Calculated properties

* ZnSiO3 in Pnma, #62: rigid-ion Morse (force field) Debye temperature Θ_D from the average sound velocity 750.2 K
* SnAlLi5Ag in R3m, #160, -1.6% [0001] uniaxial strain: revPBE+D3(BJ) near-Fermi-level density of states (DOS, window half-width ≈ 0.2 eV) 0.311 states/eV per atom
* PbCsI2Br perovskite in P4/mmm, #123: PBEsol E_form -1.23 eV atom⁻¹
* L12 MnPt3: PET-OMat-S (machine-learned potential) volume per atom 15.1 Å³/atom; vs experimental value: volume 14.83 Å³/atom (diffraction)
* Cs2Ge2Cl3Br3 in P-4m2, #115, using the Cs2Sn2Cl3Br3 cell parameters: PBE calculated bandgap 1.43 eV
* ZrCl4 in P2/c, #13, -4.5% [010] uniaxial strain: PBE+D3(BJ) longest Zr–neighbour distance in the first coordination sphere 2.660 angstrom, mean lateral strain ε_lat 1.123 %
* Pt2GeSi in Pmma, #51, biaxial ε_∥ = +3%, (001) plane: PBE lattice parameter a 5.122 angstrom, b-axis lattice constant 5.128 angstrom, cell length c 4.961 angstrom, calculated density 12.51 g/cm³, mean nearest-neighbor separation 2.466 angstrom, distance from germanium to the closest atom in its first coordination shell 2.464 angstrom
* CdZnS2 in P3m1: PBEsol E_form -0.71 eV atom⁻¹
* AlB3N3Sb in Imm2: rev-vdW-DF2 E_form -0.44 eV atom⁻¹
* AgRbO in P4/nmm, #129: PBEsol (remark: doubtful) orientationally averaged electronic relative permittivity ε_r,∞ 5.767, directionally averaged long-wavelength refractive index 2.401
* GeSiO4 in Cm, #8, biaxial ε_∥ = -1%, (100) plane: PBEsol (remark: doubtful) harmonic mean of the directional hole effective masses 4.121 m_0
* PtRuPd2Si8 in Pmm2, #25: revPBE near-Fermi-level density of states (DOS, window half-width ≈ 0.4 eV) 0.233 states/eV per atom
* Al3Ru2Rh in P-3m1, #164: PBE volume per atom 13.5 Å³/atom
* Ga2AlPAs2 in P3m1, +1% biaxial strain in the (0001) plane, other dimensions held: GW (G0W0@PBE) calculated lowest direct band-gap energy E_dir 1.309 eV
* SmMn6Sn6 in P6/mmm: PBE E_form -0.12 eV atom⁻¹
* LiAuSe in P63/mmc: PBEsol (remark: doubtful: the cell is unstable against strain in DFT) c11 1.48 GPa, c12 236.4 GPa, c13 19.38 GPa, c33 37.94 GPa, c44 0.72 GPa
* Al2GaPAs2 in P3m1, #156, -0.75% [0001] uniaxial strain: PBE lowest ω_opt(Γ) (< 0 if imaginary) 62.82 cm^-1
* ReWSSe3, two-dimensional structure: PBEsol lattice parameter a 3.168 angstrom, b-axis lattice constant 5.647 angstrom, mean nearest-neighbor separation 2.440 angstrom, thickness between the outermost atoms 3.440 angstrom, distance from rhenium to the closest atom in its first coordination shell 2.356 angstrom, longest Re–neighbour distance in the first coordination sphere 2.522 angstrom
* CuAu-I-type PdMn: PBEsol (remark: not the ground state) near-Fermi-level density of states (DOS, window half-width ≈ 0.2 eV) 0.448 states/eV per atom, ⟨v_F⟩ 5.527 10⁵ m/s, spin polarization near the Fermi level -35.69 %, largest local spin magnetic moment μ_spin 3.766 Bohr magnetons; vs experimental value: PdMn (CuAuI type, P4/mmm): ordered moment 4.4 μB (for Mn, 298 K, neutron diffraction)
* Mg2CdZn2O5 in R3m, -2% uniaxial strain along [11-20]: PBE mean lateral strain ε_lat 0.656 %
* GaAl2BAs4 in Cm: PBE calculated density 4.177 g/cm³, mean nearest-neighbor separation 2.315 angstrom, lattice parameter a 27.13 angstrom, b-axis lattice constant 3.796 angstrom, cell length c 6.709 angstrom, conventional unit cell angle β 92.70 deg
* Ge2NF in Pmn21, #31: GLLB-SC harmonic mean of the directional hole effective masses 0.769 m_0
* Zr3Si5C8 in P-4, #81, biaxial ε_∥ = +0.5%, (100) plane: LDA (remark: doubtful: the gap is so narrow that the bands may be inverted) electron effective mass m* 0.44 m_0
* WTe2, two-dimensional structure, biaxial in-plane strain ε = -0.5%: r2SCAN E_vac − E_VBM 4.85 eV